Calculated properties

Crystal	Space group	Case	Method	Remark	Result	experiment
Pb2ZrSnO6	R3m	-	LDA	-	CBM effective mass 0.34 m0	-
Co<sub>2</sub>RuSi	Fm-3m	-	WC	-	magnetic moment per atom 0.90 μ_B/atom	-
NaTl-type LiIn	-	-	PBE	-	computed E<sub>g</sub> 0.00 eV	-
Y<sub>2</sub>ZrO<sub>5</sub>	C2/c	+0.75% biaxial strain in the (001) plane	MACE-MPA-0+D3(BJ) (machine-learned potential)	-	strain-induced change in total energy 1.150 meV atom⁻¹; average in-plane normal stress (+ tensile, − compressive) 1.688 GPa	-
ordered CuIn<sub>0.5</sub>Ga<sub>0.5</sub>O<sub>2</sub>	P-6m2	+0.75% uniaxial strain along [0001]	r²SCAN+D4	-	computed E<sub>g</sub> 0.76 eV	-
TiAl<sub>2</sub>	Cmmm	+2% uniaxial strain along [010], other dimensions held	PET-OMAD-S (machine-learned potential)	without LO-TO splitting	highest Γ-point phonon frequency 338 1/cm	-
Te-I	-	+1.6% biaxial strain in the (0001) plane	r²SCAN+D3(BJ)-ATM	without LO-TO splitting	highest Γ-point phonon frequency 143 1/cm	unstrained Te (crystalline tellurium, P3121): highest zone-centre phonon 142 cm⁻¹ (Raman scattering)
spinel MnGa<sub>2</sub>O<sub>4</sub>	-	-	vdW-DF-cx	-	magnetic moment per atom 0.00 μ_B/atom	-
GaTe	-	two-dimensional crystal, on the lattice of GaSe	LAK	-	computed E<sub>g</sub> 1.29 eV	-
ordered Sn<sub>0.25</sub>Ge<sub>0.75</sub>S<sub>0.25</sub>Se<sub>0.75</sub>	Pm	-	rev-vdW-DF2	-	formation energy from the elements -0.33 eV/atom	-
AlN	Fm-3m	-	GW (G₀W₀@PBE)	-	computed E<sub>g</sub> 6.04 eV	AlN (2H, P63mc): band gap 6.2 eV (300 K)
FeRhAl<sub>2</sub>	Fm-3m	-	PBE	-	Poisson's ratio (Voigt–Reuss–Hill average) 0.255; polycrystalline longitudinal sound velocity 6.994 km/s; polycrystalline shear wave velocity 4.011 km/s; Debye temperature (elastic) 567.6 K	-
ordered Ge<sub>0.75</sub>Si<sub>0.25</sub>	P-4m2	-	LDA	without LO-TO splitting	highest Γ-point phonon frequency 404 1/cm	-
La<sub>2</sub>MoN<sub>2</sub>O<sub>2</sub>	P-6m2	at 1.5 GPa	PBEsol	-	a-axis length 3.471 Å; lattice parameter c 9.848 Å; density 7.012 g/cm^3; average nearest-neighbor distance ⟨d<sub>NN</sub>⟩ 2.204 Å; shortest bond length from N to its first coordination sphere 2.004 Å; largest N–ligand distance in the first coordination shell 2.859 Å	-
RuPtPdNi	Pmmm	+4.5% shear strain between [001] and [010]	PBEsol	-	average nearest-neighbor distance ⟨d<sub>NN</sub>⟩ 2.607 Å; shortest bond length from Pt to its first coordination sphere 2.607 Å; largest Pt–ligand distance in the first coordination shell 2.727 Å	-
matlockite-type BaFCl	P4/nmm	-	PBEsol	-	computed E<sub>g</sub> 5.24 eV	-